Simulation summary

We ran PBEsol+D3(BJ) on the In₂GaAl₃P₃As₃(0 1 0) surface [No. 8] (d_slab = 12.1 Å) (remark: doubtful: it includes the strain energy of another functional's geometry) and found that its surface energy σ is 1.03 J/m².
When the (0001) surface of β-Sn3N4 [P63/m] (3.5 Å film) is calculated with PBE, the ionization potential (IP) is 6.06 eV. As measured, Sn3N4 (Fd-3m) has an ionisation energy of 5.9 eV (film).
We ran PBEsol on Si substituting for N (site 6 of 7) in YSc3Al3N7 [R3m] (4.76% Si) and found that its avg. dopant–NN distance (6 neighbors) is 2.528 Å and its change in average atomic volume is 4.085 %.
When an antimony-on-selenium substitution (Sb_Se) in ordered MoS₁.₅Se₀.₅ [No. 164] (substituted fraction x = 1/6) is calculated with r2SCAN+D3(BJ) (remark: doubtful: the moment doesn't fit the electron count, so bands are partly filled on this k-mesh), the theoretical max. energy gap near EF is 0.252 eV and the theoretical E_LUMO − E_HOMO is 0.000 eV. In experiments on MoS1.5Se0.5 (alloy, P63/mmc), the optical gap is 1.79 eV (1 layer, photoluminescence).